First-principles data

LDA predicts that CdSiAsCl (space group P3m1) (at 4 GPa) has a density of states within about 0.2 eV of the Fermi energy of 0.322 states/eV per atom.
HSE06@PBE predicts that Ga2AlN3 (space group P3m1, No. 156) has a computed minimum vertical band gap of 3.413 eV. When Ga2AlN3 (alloy, P63mc) is measured, the band gap is 4.09 eV (film, photoluminescence peak).
HSE06 predicts that a two-dimensional (2D) nanosheet of VOCl (-1% equibiaxial in-plane strain) has a net spin moment of 0.67 μ_B/atom.
PBEsol gives CdBe3S2Se2 (space group P3m1, No. 156) (at 8 GPa) a computed minimum vertical band gap of 0.880 eV.
PBE predicts that Sc3InAl2N6 (space group P3m1, No. 156) (at 2 GPa) has a computed minimum vertical band gap of 1.388 eV.
LDA gives ordered Rb0.75Cs0.25Cl0.75I0.25 (space group Pm-3m, No. 221) (+2% [110] uniaxial strain, lateral dimensions fixed) a harmonic mean of the directional hole effective masses of 1.091 m_0, a ΔE vs. the undeformed cell of 1.382 meV per atom and a uniaxial tensile stress (negative in compression) of 0.584 GPa.
PBE predicts that ordered Ga0.5Al0.5N (space group P3m1, No. 156) (P3m1 ordering, 17% unlike pairs) has a V/N of 11.2 Å³/atom.
revPBE gives ordered Sc0.5Ga0.5N (space group P-4m2, No. 115) ([100] axis strained uniaxially by +1.5%) a ΔE vs. the undeformed cell of 1.630 meV per atom and a uniaxial tensile stress (negative in compression) of 2.568 GPa.
PET-OMat-S (machine-learned potential) gives Fe2CoPd (space group P4/mmm) a single-crystal elastic constant C44 of 90.05 GPa.
PBEsol gives CuTlO2 (space group P6_3/mmc, No. 194) (remark: doubtful) a density of states within about 0.2 eV of the Fermi energy of 0.285 states/eV per atom.
PBE+D3 gives ordered Ge0.5Si0.5C (space group R3m, No. 160) (remark: without LO-TO splitting) a highest optical phonon frequency at Γ of 904 cm^-1.
PBEsol gives Ta6Cr7 (space group R-3m, No. 166) a density of states within about 0.4 eV of the Fermi energy of 0.905 states/eV per atom.
PET-OMat-S (machine-learned potential) predicts that ordered Hf0.5Zr0.5VSi2 (space group Pm, No. 6) has a lowest zone-center optical phonon frequency (negative if imaginary) of 135.3 cm^-1.
optB88-vdW gives HfC (space group P3m1, No. 156) an E_f of 0.25 eV per atom. Experimentally, HfC (Fm-3m) has a formation enthalpy of -230.1 kJ/mol, or -1.192 eV/atom (298 K).
r2SCAN+rVV10 predicts that MnFe2Co4Ni5 (space group Pmmm, No. 47) (at 12 GPa) has a density of states within about 0.4 eV of the Fermi energy of 0.656 states/eV per atom, a spin polarization around the Fermi energy of -50.93 % and a maximum local spin moment of 3.205 μ_B.
LAK predicts that TiCrCSi (space group R3m, No. 160) (at the lattice parameters of TiMoCSi) has a density of states within about 0.2 eV of the Fermi energy of 0.814 states/eV per atom and an avg. Fermi velocity v_F of 2.591 10⁵ m/s.
PBE gives BaCaOSe (space group P4/mmm, No. 123) (at 1.5 GPa) a ΔV/V_0 of -2.838 %.
r2SCAN predicts that MgZn4O5 (space group P63mc) has a harmonic mean of the directional hole effective masses of 0.992 m_0 and a relative energy vs. the P3m1 ordering with 20% heteroatomic pairs of 0.263 meV per atom.
HSE06@PBE gives ordered Ge0.5Sn2.5N4 (space group F-43m, No. 216) a computed energy gap of 1.46 eV.
LDA gives zinc-blende BeSe (space group F-43m, No. 216) ([110] axis strained uniaxially by -2%) a ΔE vs. the undeformed cell of 3.213 meV per atom and a uniaxial tensile stress (negative in compression) of -3.055 GPa.
LDA predicts that PbSnO3 (space group Amm2, No. 38) (remark: doubtful: it includes the strain energy of another functional's geometry) has an E_f of -1.66 eV per atom.
PBEsol predicts that Ti3AlC2 (space group P63/mmc) has an E_f of -0.83 eV per atom.
rigid-ion Morse (force field) predicts that ordered Ba0.5Sr0.5TiO3 (space group P4/mmm, No. 123) (+1.5% [001] uniaxial strain, lateral dimensions fixed) has a ΔE vs. the undeformed cell of 1.957 meV per atom and a uniaxial tensile stress (negative in compression) of 3.285 GPa.
GFN1-xTB (tight binding) gives W4S3Se5 (space group P3m1) (-1% biaxial strain in the (0001) plane) (remark: doubtful: it relaxed to a cell whose proportions differ from the given one's by over 8%) a CBM effective mass of 0.67 m_0.
PET-OMAD-S (machine-learned potential) gives SnSi2 (space group I-4m2, No. 119) an E_f of 0.13 eV per atom.
PBEsol gives Sn4ZnSe5 (space group I4/mmm, No. 139) (at 6 GPa) a ΔV/V_0 of -9.190 %.
PBE gives ordered Sc0.4In0.2Al0.2Ga0.2N (space group Cm, No. 8) (-1.5% (001) biaxial strain) a CBM effective mass of 0.55 m_0.
PBE predicts that ordered Na0.5Li0.5Ta0.5Nb0.5O3 (space group R3, No. 146) ([0001] axis strained uniaxially by +2.4%) (remark: doubtful) has a CBM effective mass of 2.97 m_0.
LDA predicts that InCu3O2 (space group Cmme, No. 67) has a density of states within about 0.4 eV of the Fermi energy of 0.242 states/eV per atom.
PBE gives cubic SrSnO3 (space group Pm-3m) a V/N of 13.8 Å³/atom. Measurements on SrSnO3 (Pnma) find a volume of 13.07 Å³/atom (diffraction).
LDA predicts that Sr2MoMnO6 (space group P4/mmm, No. 123) has a V/N of 11.4 Å³/atom. Measurements on Sr2MoMnO6 (P21/c) find a volume of 12.81 Å³/atom (diffraction).
PBE+D3(BJ) gives BAlN2 (space group P-4m2, No. 115) (-1.5% (001) biaxial strain) a computed energy gap of 3.18 eV.